Crystal  Symmetry  System  Method  Remark  Result  measured
intermetallic Ir5Rh3  P4/mmm, no. 123  -  SevenNet-l3i5 (machine-learned potential)  -  elastic constant C44 142.8 GPa; Hill-averaged Poisson ratio 0.342; longitudinal wave velocity of the polycrystalline aggregate 4.907 km/s; isotropic aggregate V_S 2.405 km/s; Debye temperature derived from elastic moduli 329.9 K  -
titanium niobium cobalt silicide (TiNbCoSi2)  I-4m2, no. 119  at p = 7.5 GPa  SevenNet-0 (machine-learned potential)  -  lowest zone-center optical phonon frequency (negative if imaginary) 41.70 1/cm  -
intermetallic ZrPd  Cmcm, no. 63  -  SOGGA  without LO-TO splitting  highest Γ-point phonon frequency 181 1/cm  -
Cu2CdSiS4  I-42m  -  DFT-LDA  -  ΔE_f -0.63 eV/atom  -
intermetallic RuSn2  I4/mcm, no. 140  biaxially strained by +0.8% in the (100) plane  HSE06 hybrid DFT  -  computed energy band gap 0.00 eV  -
copper oxide (CuO)  F-43m, no. 216  ε_[110] = -2.4%, uniaxial  MS-B86bl  -  volume 11.4 A^3/atom  unstrained CuO (C2/c): volume = 9.85 Å³/atom (diffraction)
MgIn8  I4/mmm  -  GGA-PBEsol  -  lowest zone-center optical phonon frequency (negative if imaginary) 32.37 1/cm  -
lead gallium oxide (Pb2Ga2O5)  Ima2, no. 46  -  TM  -  m_h* (harmonic average over directions) 0.669 mₑ  -
γ-P3N5  Imm2, no. 44  ε_[100] = -3%, uniaxial  r2SCAN meta-GGA  -  computed energy band gap 3.29 eV  P3N5 (amorphous): optical gap = 5.1 eV (film, approximate value)
lanthanum gold sulfide (La5AuS8)  I-4, no. 82  -  SCAN  -  computed energy band gap 1.18 eV  -
intermetallic LaPtIn3  Fmm2, no. 42  -  DFT-LDA  -  DOS within ~0.4 eV of E_F 0.489 states/eV per atom  -
CdAlPSe  R3m, no. 160  with the lattice vectors of ZnAlPSe  HSE06 hybrid DFT  -  computed lowest direct bandgap 3.065 eV  -